Simulation summary

Experiment gives Ba3Zn2As4 (C2/m) a volume of 28.08 Å³/atom (296 K, diffraction). When Ba3Zn2As4 (C2/m) is calculated with PBEsol, the volume per atom is 27.0 Å^3/atom. Experiment gives unstrained Ta2Ni (I4/mcm) a volume of 15.55 Å³/atom (diffraction). When CuAl2-type Ta2Ni (I4/mcm) (+1.5% (001) biaxial strain) is calculated with PBEsol, the volume per atom is 15.5 Å^3/atom. We ran r2SCAN on BeCdHg2Te4 (I-4) and found that its volume per atom is 31.6 Å^3/atom. When CsLaSeTe (R3m) is calculated with PBEsol, the volume per atom is 38.2 Å^3/atom. We ran BEEF-vdW on Au4Ge4Bi3Sb (P3m1) and found that its volume per atom is 24.6 Å^3/atom. When TaWSiC3 (P3m1) is calculated with HISS, the volume per atom is 12.2 Å^3/atom. We ran SOGGA11 on TaMoNiAl (F-43m) and found that its volume per atom is 15.2 Å^3/atom. We ran PET-OMat-S (machine-learned potential) on Ag2SnSeTe2 (Cmc21) and found that its volume per atom is 32.4 Å^3/atom. We ran PET-OMAD-S (machine-learned potential) on ZnCd4S2Se3 (R3m) (+1% (0001) biaxial strain) and found that its volume per atom is 25.9 Å^3/atom. We ran r2SCAN on RbIn2BiI6 (R3) and found that its volume per atom is 49.0 Å^3/atom. When Cu2VTeS3 (Cm) (+1.5% (001) biaxial strain) is calculated with r2SCAN+D3(BJ), the volume per atom is 22.1 Å^3/atom. When BaCa (P4/mmm) is calculated with HSE06, the volume per atom is 56.1 Å^3/atom. We ran optPBE-vdW on Au4AgSn3 (Pmm2) and found that its volume per atom is 23.5 Å^3/atom. When Ba2ScFeO6 (Fm-3m) is calculated with HSE06 (remark: not the ground state), the volume per atom is 12.7 Å^3/atom. When Pd2Si3 (P63/mmc) is calculated with PET-OMat-S (machine-learned potential), the volume per atom is 16.1 Å^3/atom. When ZrVW4 (F-43m) is calculated with PET-OMAD-S (machine-learned potential), the volume per atom is 17.2 Å^3/atom. We ran PET-MAD-S 1.6+D3(BJ) (machine-learned potential) on wurtsalt ZnZrN2 (P3m1) (at 10 GPa) and found that its volume per atom is 11.6 Å^3/atom. When Mg2Cd2STe3 (Cm) (under an applied pressure of 0.5 GPa) is calculated with r2SCAN, the volume per atom is 31.2 Å^3/atom. We ran r2SCAN on Ga3AlAsSbP2 (Pmm2) and found that its volume per atom is 22.9 Å^3/atom. We ran PBEsol on Hf3MoRu2 (P4/mmm) and found that its volume per atom is 16.9 Å^3/atom. When NbV2MoB4 (Amm2) is calculated with PBEsol, the volume per atom is 9.8 Å^3/atom. When CsRbLiInH6 (P3m1) (+1.6% (0001) biaxial strain) is calculated with PBEsol, the volume per atom is 16.9 Å^3/atom. We ran HSE06 on Ba2FeAuN (P4/mmm) and found that its volume per atom is 25.4 Å^3/atom. We ran HSE06 on BaMgPd2Zn2 (P-3m1) and found that its volume per atom is 22.0 Å^3/atom.